First-principles data

ZrSi2-type hafnium disilicide (001), 3.6 Å slab by DFT-PBE → work function 4.10 eV [lab value: HfSi2 (Cmcm): work function = 4.51 eV (298 K)]
3R-tantalum(IV) sulfide, 2D sheet, thickness of 4 layers by DFT-PBE → work function 5.97 eV [lab value: TaS2 (P63/mmc): work function = 5.6 eV]
Au4V (110) (No. 87), 4.5 Å slab by DFT-PBEsol → work function 5.02 eV
HgCaSb (10-10) (No. 189), 13.8 Å slab by DFT-PBEsol → work function 3.32 eV